Calculated properties

compound  symmetry  case  functional  remark  result  measured
FeB-type TiSi(010) slab  -  thickness t = 9.1 Å  r2SCAN meta-GGA  -  DOS near E_F (about ±0.2 eV) 0.497 states/eV per atom  -
ordered InSe₀.₅S₀.₅  R3m  two-dimensional crystal, 2 layers thick  PBE+D3  -  theoretical band gap E_g 1.2 eV  -
Y3SiF5  P-62m  neutral F vacancy (2-fold site), 27-atom cell  DFT (PBE)  doubtful  total spin moment per cell 0.334 μB; largest single-site spin moment (m_max) 0.045 μB  -
L21 Ru₂FeSn  -  -  DFT (PBEsol)  -  DOS near E_F (about ±0.2 eV) 0.604 states/eV per atom; average v_F 3.540 10⁵ m/s; degree of spin polarisation around E_F 57.24 %; largest single-site spin moment (m_max) 3.032 μB  ordered moment 3.16 μB (for Fe, 15 K, neutron powder diffraction)
full-Heusler LiPd₂Ge  -  neutral Ge antisite on the Pd site, 32 atoms per supercell  rSCAN  -  DOS near E_F (about ±0.4 eV) 0.344 states/eV per atom  -
Na₃BiO₄  I-42m  -  HSE06@PBE  -  theoretical E_g^dir 3.182 eV  Na3BiO4 (monoclinic, P2/c): band gap 2.61 eV (powder)
TaMoS₂Se₂  P-6m2  substitutional Cl impurity at the S site, 1 of 8 replaced  vdW-DF-cx  doubtful: it includes the strain energy of another functional's geometry  ΔE_sub -0.6 eV  -
ordered GaAs₀.₄Sb₀.₆(100) slab  Imm2  thickness t = 6.3 Å  r2SCAN meta-GGA  -  mean nearest-neighbour distance 2.527 Å; slab thickness d between the centres of the outermost atoms 4.941 Å; shortest interatomic distance d_min 2.431 Å  -
Zn4TeS3  P-43m  -  GLLB-SC  -  theoretical band gap E_g 2.4 eV  -
orthorhombic PtSi(100) slab  -  thickness t = 5.6 Å  optB88-vdW  -  workfunction 5.3 eV  PtSi (Pnma): work function 5.4 eV (300 K)
RuCoNi  P3m1  -  MACE-MPA-0 (machine-learned potential)  -  G_H 124.5 GPa; Young's modulus (Voigt–Reuss–Hill average) 315.9 GPa; elastic constant C11 435.1 GPa; elastic constant C12 163.1 GPa; elastic constant C13 117.4 GPa; elastic constant C33 394.5 GPa  -
PbCdSeTe  R3m  -  DFT (PBEsol)  -  lattice constant a 4.273 Å; c-axis lattice parameter 20.81 Å; ρ 7.966 g/cm^3; mean nearest-neighbour distance 2.940 Å; shortest interatomic distance d_min 2.854 Å  -
Al₂O₃(11-20) slab  R-3  thickness t = 4.8 Å  DFT (PBEsol)  -  surface energy per unit area 1.6 J/m2  Al2O3 (phase not stated): mean surface energy 0.905 J/m² (face)
In3P2Sb  I-4m2  (100) surface, 8.8 Å film  DFT (PBE)  -  surface energy per unit area 0.4 J/m2  -
ordered In₀.₂₅Ga₀.₇₅Se₀.₇₅S₀.₂₅  P3m1  neutral Se-site vacancy (site 1 of 3), 32 atoms per supercell  PBE+D3(BJ)  -  average displacement of first-nearest-neighbor atoms away from the defect site -0.264 Å; largest atomic shift in the host crystal 0.275 Å  -
Ga₃PSb₂  P3m1  -  DFT (PBEsol)  -  DOS near E_F (about ±0.4 eV) 0.063 states/eV per atom  -
Hg₆SeTe₅(010) slab  Cm  thickness t = 6.8 Å  DFT-LDA  -  theoretical E_g^dir 0.640 eV  -
NaLiH4N2  Fdd2  -  PBE+D3(BJ)  -  effective mass of electrons 0.46 m₀  -
Sn₂Pb₃Ge₅  R3m  substitutional Bi impurity at the Sn site (site 1 of 2), 12.5% Bi doping  r2SCAN meta-GGA  -  DOS near E_F (about ±0.4 eV) 0.130 states/eV per atom  -
MnZn(110) slab  Pm-3m  thickness t = 10.4 Å  DFT-LDA  doubtful: it includes the strain energy of another functional's geometry  surface energy per unit area 2.2 J/m2  -
LiGaO₂(001) slab  I4₁/amd  thickness t = 8.5 Å  r2SCAN meta-GGA  -  EA 3.7 eV  -
WMoSe3Te  P3m1  neutral Se vacancy (site 6 of 6), 36-atom cell, from the pure elements  SevenNet-l3i5+D3(BJ) (machine-learned potential)  -  defect formation energy 3.0 eV  -
MoVS₄  P-6m2  neutral S-site vacancy (next to 3 V), supercell size: 24 atoms, reference: pure elements  rev-vdW-DF2  -  defect formation energy 1.9 eV  -
β-Ga₂O₃(100) slab  C2/m  thickness t = 6.0 Å  DFT (PBEsol)  -  ionization potential 7.1 eV  -